DFT results

carbon ditelluride (space group Cmce, orthorhombic), pressurized to 3 GPa | r²SCAN+D3(BJ) | length of lattice vector a 6.164 Å | b 5.885 Å | unit-cell edge length c 8.835 Å | density 5.538 g/cc | ⟨dNN⟩ 1.913 Å | average first-shell bond length around the Te site 1.913 Å
CaIrO3-type magnesium metagermanate, biaxial ε∥ = +1%, (100) plane | r2SCAN meta-GGA | length of lattice vector a 2.804 Å | b 9.429 Å | unit-cell edge length c 7.000 Å | density 5.201 g/cc | ⟨dNN⟩ 1.938 Å | shortest Ge–neighbor distance in the first coordination shell 1.912 Å; vs experiment: unstrained MgGeO3 (ilmenite, R-3): density = 4.97 g/cm³
AuAgCl6 (space group P312, trigonal), pressurized to 1.5 GPa | HSE06 hybrid DFT | length of lattice vector a 6.107 Å | unit-cell edge length c 5.818 Å | density 4.573 g/cc | ⟨dNN⟩ 2.373 Å | shortest Ag–neighbor distance in the first coordination shell 2.664 Å | largest Ag–ligand distance in the first coordination shell 2.664 Å
SrSi2-type barium disilicide, pressurized to 1.5 GPa | HSE06 hybrid DFT | length of lattice vector a 6.656 Å | density 4.358 g/cc | ⟨dNN⟩ 2.732 Å | shortest Ba–neighbor distance in the first coordination shell 3.350 Å | largest Ba–ligand distance in the first coordination shell 3.381 Å | relative volume change -2.417 %; vs experiment: BaSi2 (P4332) at ambient pressure: a = 6.715 Å; BaSi2 (orthorhombic BaSi2 type, Pnma) at ambient pressure: density = 3.68 g/cm³
Al2Cu (space group I41/amd, tetragonal) | r2SCAN meta-GGA | length of lattice vector a 2.785 Å | unit-cell edge length c 22.86 Å | density 4.403 g/cc | ⟨dNN⟩ 2.575 Å; vs experiment: Al2Cu (θ, tetragonal, I4/mcm): density = 4.34 g/cm³
WCrSi4C6 (space group P3m1, trigonal) | DFT (PBEsol) | length of lattice vector a 3.090 Å | unit-cell edge length c 15.80 Å | density 5.340 g/cc | ⟨dNN⟩ 1.901 Å | shortest Si–neighbor distance in the first coordination shell 1.872 Å | largest Si–ligand distance in the first coordination shell 1.939 Å
As4SO7 (space group P-1, triclinic) | r²SCAN+D3(BJ) | length of lattice vector a 6.847 Å | b 7.260 Å | unit-cell edge length c 8.185 Å | density 3.795 g/cc | ⟨dNN⟩ 1.754 Å | shortest S–neighbor distance in the first coordination shell 2.018 Å
Sc2InGaN4 (space group Ima2, orthorhombic), pressurized to 5 GPa | HSE06 hybrid DFT | length of lattice vector a 6.692 Å | b 6.717 Å | unit-cell edge length c 9.603 Å | density 5.085 g/cc | ⟨dNN⟩ 2.014 Å | shortest Ga–neighbor distance in the first coordination shell 1.960 Å